With rVV10, we obtain for SnMoS4 in P-6m2 a ρ of 4.578 g/cm³, an average nearest-neighbor distance of 2.540 Å, an a-axis lattice constant of 3.436 Å, a length of lattice vector c of 12.16 Å and an average distance from the S site to its 3 nearest neighbors of 2.540 Å. With DFT (r2SCAN), we obtain for ordered Na0.25Rb0.75H in Fmm2 a ρ of 2.423 g/cm³, an average nearest-neighbor distance of 2.588 Å, an a-axis lattice constant of 8.258 Å, a b lattice parameter of 11.30 Å and a length of lattice vector c of 16.65 Å. Calculations on In2CuCl3 in P-3m1 with DFT (PBEsol) yield a ρ of 4.917 g/cm³, an average nearest-neighbor distance of 2.761 Å, an a-axis lattice constant of 3.619 Å, a length of lattice vector c of 11.89 Å and an average distance from the In site to its 6 nearest neighbors of 3.111 Å. With DFT (PBEsol), we obtain for tantalum(V) oxide (Ta2O5) in Pmmn a ρ of 7.606 g/cm³, an a-axis lattice constant of 3.838 Å, a b lattice parameter of 12.99 Å and a length of lattice vector c of 3.869 Å. As measured, Ta2O5 (β, orthorhombic) has a density of 8.18 g/cm³. Calculations on ordered Mg0.5Zn0.5O in P3m1 with DFT (PBE) yield a ρ of 4.122 g/cm³, an average nearest-neighbor distance of 1.995 Å, an a-axis lattice constant of 3.298 Å, a length of lattice vector c of 5.203 Å and an average distance from the Mg site to its 4 nearest neighbors of 1.990 Å. With DFT (PBEsol), we obtain for niobium arsenide (NbAs) in Fm-3m a ρ of 7.877 g/cm³, an average nearest-neighbor distance of 2.606 Å, an a-axis lattice constant of 5.211 Å and an average distance from the As site to its 6 nearest neighbors of 2.606 Å. In the lab, NbAs (tetragonal, I41md) shows a density of 7.93 g/cm³. With DFT (PBEsol), we obtain for rutile-type silicon dioxide a ρ of 4.180 g/cm³, an average nearest-neighbor distance of 1.774 Å, an a-axis lattice constant of 4.210 Å, a length of lattice vector c of 2.693 Å and a shortest interatomic distance involving Si of 1.774 Å. When it is measured, the density is 4.289 g/cm³ (stishovite) and a = 4.179, c = 2.665 Å (powder). With DFT (PBE), we obtain for ordered W0.5Mo0.5N in Pnnm (remark: doubtful: the cells may differ in a second way, such as a distortion that only some of them made, so their differences needn't come from the stated change) a ρ of 12.62 g/cm³ and an average nearest-neighbor distance of 2.182 Å. Calculations on Ge7C in Cm with DFT (PBEsol) yield a ρ of 5.468 g/cm³, an average nearest-neighbor distance of 2.232 Å, an a-axis lattice constant of 14.14 Å, a b lattice parameter of 3.817 Å, a length of lattice vector c of 6.576 Å and a β (conventional cell) of 117.0 deg. Calculations on manganese monosulfide (MnS) in P6_3/mmc with DFT (PBE) yield a ρ of 4.478 g/cm³, an average nearest-neighbor distance of 2.527 Å, an a-axis lattice constant of 3.544 Å, a length of lattice vector c of 5.931 Å and an average distance from the S site to its 6 nearest neighbors of 2.527 Å. In experiments on MnS (Fm-3m), the density is 3990 kg/m³, or 3.99 g/cm³ (298 K). With DFT (PBEsol), we obtain for PbMgSeTe in P3m1 a ρ of 5.309 g/cm³, an average nearest-neighbor distance of 2.763 Å, an a-axis lattice constant of 4.292 Å, a length of lattice vector c of 8.587 Å and an average distance from the Mg site to its 4 nearest neighbors of 2.653 Å. With DFT (PBE), we obtain for GaAlO3 in R-3 a ρ of 5.103 g/cm³, an average nearest-neighbor distance of 1.893 Å, an a-axis lattice constant of 4.935 Å and a length of lattice vector c of 26.79 Å. Calculations on ordered NaLiSe0.5Te0.5 in P4mm with DFT (LDA) yield a ρ of 3.509 g/cm³, an average nearest-neighbor distance of 2.725 Å, an a-axis lattice constant of 4.262 Å, a length of lattice vector c of 6.940 Å and an average distance from the Li site to its 12 nearest neighbors of 2.960 Å. With DFT (PBEsol), we obtain for CsMnP in P4/nmm (spins alternating (110) planes) a ρ of 3.934 g/cm³ and an average nearest-neighbor distance of 2.663 Å. Calculations on La2PtVO6 in P4/mmm with DFT (PBEsol) yield a ρ of 8.326 g/cm³, an average nearest-neighbor distance of 2.121 Å, an a-axis lattice constant of 3.994 Å, a length of lattice vector c of 7.748 Å and an average distance from the Pt site to its 6 nearest neighbors of 1.991 Å. Calculations on KLaHfNbO6 in F-43m with DFT (PBEsol) yield a ρ of 6.832 g/cm³, an average nearest-neighbor distance of 2.174 Å, an a-axis lattice constant of 8.094 Å and an average distance from the Hf site to its 6 nearest neighbors of 2.051 Å. Calculations on Na2NbBiO6 in R-3 with DFT (PBEsol) yield a ρ of 5.904 g/cm³, an average nearest-neighbor distance of 2.059 Å, an a-axis lattice constant of 5.594 Å, a length of lattice vector c of 13.82 Å and an average distance from the Na site to its 3 nearest neighbors of 2.333 Å. With DFT (PBEsol), we obtain for Cu2GaBTe4 in I-4 a ρ of 6.215 g/cm³, an average nearest-neighbor distance of 2.400 Å, an a-axis lattice constant of 5.802 Å, a length of lattice vector c of 11.40 Å and a mean distance between the Te site and its first-shell neighbors of 2.297 Å. Calculations on Ba3SnNb2O9 in P4/mmm with DFT (r2SCAN) yield a ρ of 6.844 g/cm³, an average nearest-neighbor distance of 2.220 Å, an a-axis lattice constant of 4.104 Å, a length of lattice vector c of 12.40 Å and an average distance from the Sn site to its 6 nearest neighbors of 2.061 Å. Calculations on Cu2MgSiS4 in P-3m1 with DFT (PBE) yield a ρ of 3.307 g/cm³, an average nearest-neighbor distance of 2.208 Å, an a-axis lattice constant of 3.582 Å, a length of lattice vector c of 13.90 Å and a mean distance between the S site and its first-shell neighbors of 2.302 Å. Experiment gives Cu2MgSiS4 (orthorhombic, Pmn21) a density of 3.392 g/cm³ (from X-ray cell). With DFT (PBEsol), we obtain for ordered Nb0.5Ta0.5 in Cmmm a ρ of 12.91 g/cm³, an average nearest-neighbor distance of 2.835 Å, an a-axis lattice constant of 3.272 Å, a b lattice parameter of 4.648 Å, a length of lattice vector c of 4.631 Å and an average distance from the Nb site to its 8 nearest neighbors of 2.839 Å. With DFT (PBEsol), we obtain for Ti4GeC3 in P-43m a ρ of 4.165 g/cm³, an average nearest-neighbor distance of 2.101 Å, an a-axis lattice constant of 4.928 Å and an average distance from the Ti site to its 4 nearest neighbors of 2.148 Å. Calculations on sodium tantalum oxide (NaTaO3) in Pnma with DFT (r2SCAN) yield a ρ of 6.530 g/cm³, an average nearest-neighbor distance of 2.001 Å, an a-axis lattice constant of 5.154 Å, a b lattice parameter of 10.51 Å, a length of lattice vector c of 4.729 Å and an average distance from the Na site to its 4 nearest neighbors of 2.226 Å. In the lab, it shows a density of 7.127 g/cm³ (single crystal) and a = 5.658, b = 7.931, c = 5.588 Å (diffraction, on the paper's own axes). Calculations on AlB3As4 in P-6m2 with PBE+D3(BJ) yield a ρ of 3.766 g/cm³, an average nearest-neighbor distance of 2.076 Å, an a-axis lattice constant of 3.595 Å, a length of lattice vector c of 14.15 Å and an average distance from the As site to its 3 nearest neighbors of 2.076 Å. Calculations on Pb3ZrSn2O9 in Pmm2 with DFT (r2SCAN) yield a ρ of 8.636 g/cm³, an average nearest-neighbor distance of 2.132 Å, an a-axis lattice constant of 4.107 Å, a b lattice parameter of 12.28 Å, a length of lattice vector c of 4.172 Å and an average distance from the Sn site to its 5 nearest neighbors of 2.045 Å. Calculations on ordered SrZr0.5Ti0.5O3 in P4mm with DFT (PBE) yield a ρ of 5.032 g/cm³, an average nearest-neighbor distance of 2.118 Å, an a-axis lattice constant of 4.047 Å, a length of lattice vector c of 8.268 Å and an average distance from the Sr site to its 4 nearest neighbors of 2.672 Å. Calculations on B6N5As in P-6m2 with r2SCAN+D3(BJ) yield a ρ of 2.727 g/cm³, an average nearest-neighbor distance of 1.562 Å, an a-axis lattice constant of 2.706 Å, a length of lattice vector c of 20.15 Å and an average distance from the As site to its 3 nearest neighbors of 1.562 Å. With DFT (r2SCAN), we obtain for NbHf7Si8 in Pmmm a ρ of 9.400 g/cm³, an average nearest-neighbor distance of 2.678 Å, an a-axis lattice constant of 3.821 Å, a b lattice parameter of 7.529 Å, a length of lattice vector c of 9.621 Å and an average distance from the Nb site to its 12 nearest neighbors of 2.898 Å. Calculations on MnCdTe2 in R3m (spins alternating (10-10) planes) with DFT (PBEsol) yield a ρ of 5.532 g/cm³ and an average nearest-neighbor distance of 2.703 Å. With DFT (PBE), we obtain for Sr2AgAuAs2 in P-6m2 a ρ of 6.824 g/cm³, an average nearest-neighbor distance of 2.879 Å, an a-axis lattice constant of 4.550 Å, a length of lattice vector c of 8.550 Å and an average distance from the As site to its 3 nearest neighbors of 2.627 Å. Calculations on Bi2IrMnO6 in P4mm with DFT (PBE) yield a ρ of 9.525 g/cm³, an average nearest-neighbor distance of 2.087 Å, an a-axis lattice constant of 3.914 Å, a length of lattice vector c of 8.661 Å and an average distance from the Mn site to its 6 nearest neighbors of 2.074 Å. With DFT (PBEsol), we obtain for AlTaO4 in Cmc21 a ρ of 6.342 g/cm³, an average nearest-neighbor distance of 1.841 Å, an a-axis lattice constant of 3.624 Å, a b lattice parameter of 15.95 Å, a length of lattice vector c of 4.927 Å and an average distance from the Al site to its 7 nearest neighbors of 2.216 Å. Experimentally, AlTaO4 (alumotantite, Pbcn) has a density of 7.47 g/cm³.